Computed values

PET-OMAD-S (machine-learned potential) predicts that In₃SbS₃ in R3c has a formation energy of -0.4 eV per atom.
DFT-r2SCAN predicts that nickel disilicide (NiSi₂) in I4/mmm has a mean atomic volume of 13 Å³/atom. In experiments on NiSi2 (Fm-3m), the volume is 13.17 Å³/atom (diffraction).
DFT-PBE gives In₂Al₂As₂SbP in Pm a min. P–1NN distance of 2.414 Å and a longest P bond length in the first coordination shell of 2.635 Å.
HSE06@PBE predicts that wurtzite-derived magnesium germanium nitride (biaxially strained by -2% in the (001) plane) has a calculated bandgap of 4.5 eV. When MgGeN2 (Pna21) is measured, the band gap is 4.28 eV (film, optical transmittance).
DFT-r2SCAN predicts that GeZr2O6 in Immm has a mean atomic volume of 10 Å³/atom.
MACE-MPA-0+D3(BJ) (machine-learned potential) gives SnGeO₄ in P4̄2₁m a mean atomic volume of 11 Å³/atom.
DFT-PBEsol predicts that Y2AuO4 in I4/mmm has a density ρ of 7.827 g/cc, a ⟨d_NN⟩ of 2.166 Å, a lattice constant a of 4.034 Å, a lattice constant c of 11.44 Å and a mean distance d_avg of the 4 nearest atoms from the Y site of 2.279 Å.
DFT-PBE gives TiAgSi₂ in P4/nmm a density of states within about 0.2 eV of the Fermi energy of 0.445 states/eV per atom.